Simulation summary

- rhombohedral RuCo2Ni2 (space group R-3m, rhombohedral), +1.6% (0001) biaxial strain: MACE-MPA-0 (machine-learned potential) atomic volume 12.1 Å^3/atom
- tetragonal LaHgAsO (space group P4/nmm, tetragonal): r2SCAN+rVV10 atomic volume 20.4 Å^3/atom
- tetragonal TaNbWRu (space group P4mm, tetragonal): OFR2 atomic volume 16.1 Å^3/atom
- triclinic Ca4AsP11 (space group P1, triclinic): DFT-PBEsol atomic volume 21.1 Å^3/atom
- KAgPo (space group P4/nmm): PET-MAD-S 1.6 (machine-learned potential) atomic volume 32.5 Å^3/atom
- monoclinic Sc6As2PSe3 (space group C2/m, monoclinic), +1.2% [100] uniaxial strain: DFT (LDA) atomic volume 18.9 Å^3/atom
- orthorhombic AlInAsBi (space group Pmm2, orthorhombic): DFT-HSE06 atomic volume 30.0 Å^3/atom
- trigonal LaHfNbO6 (space group P-31c, trigonal), +0.5% (0001) biaxial strain: DFT-PBEsol atomic volume 14.1 Å^3/atom
- orthorhombic MgCd3SeTe3 (space group Amm2, orthorhombic): MACE-MPA-0 (machine-learned potential) atomic volume 34.5 Å^3/atom
- rhombohedral KTlSn2Br6 (space group R3, rhombohedral): DFT-r2SCAN (remark: doubtful: it relaxed to a cell whose proportions differ from the given one's by over 8%) atomic volume 38.6 Å^3/atom
- triclinic VTaGe4 (space group P-1, triclinic): r2SCAN+SOC atomic volume 15.3 Å^3/atom
- rhombohedral V4Nb (space group R-3m, rhombohedral): PET-MAD-S 1.6 (machine-learned potential) atomic volume 14.5 Å^3/atom
- orthorhombic PbSi4C (space group Imm2, orthorhombic), -3.6% [010] uniaxial strain: HISS atomic volume 18.5 Å^3/atom
- Cs2AgSbCl6 double perovskite (space group Fm-3m): PET-OMat-S (machine-learned potential) atomic volume 31.8 Å^3/atom [expt.: volume = 30.32 Å³/atom (213 K, diffraction)]
- triclinic Cd2SnPbPAs3 (space group P1, triclinic): r2SCAN-L atomic volume 28.8 Å^3/atom
- orthorhombic CoCuAu8 (space group Cmmm, orthorhombic): PET-OMat-S (machine-learned potential) (remark: not the ground state; doubtful: it relaxed to a cell whose proportions differ from the given one's by over 8%) atomic volume 16.7 Å^3/atom
- SrHfO3 (space group Cmcm), +1.5% biaxial strain in the (010) plane: MACE-MPA-0 (machine-learned potential) atomic volume 14.2 Å^3/atom
- trigonal KCdSbCl6 (space group P312, trigonal), -1% (0001) biaxial strain: DFT-HSE06 atomic volume 31.7 Å^3/atom
- tetragonal SrMgZnGa2 (space group I-4m2, tetragonal), under 4 GPa pressure: optB88-vdW atomic volume 20.6 Å^3/atom
- famatinite Cu3SbS4 (space group I-42m, tetragonal): r2SCAN+D3(BJ)+SOC atomic volume 19.0 Å^3/atom [expt.: volume = 19.55 Å³/atom (diffraction)]
- cubic aluminum orthovanadate (AlVO4) (space group F-43m, cubic), under 4.5 GPa pressure: DFT-PBEsol atomic volume 20.3 Å^3/atom
- tetragonal BaTiN2 (space group I-42d, tetragonal): DFT-PBEsol atomic volume 16.6 Å^3/atom
- hexagonal yttrium dialuminide (YAl2) (space group P6/mmm, hexagonal), -2% (0001) biaxial strain: DFT-HSE06 atomic volume 20.4 Å^3/atom
- tetragonal CsAgC2 (space group P4/mmm, tetragonal): rev-vdW-DF2 atomic volume 30.5 Å^3/atom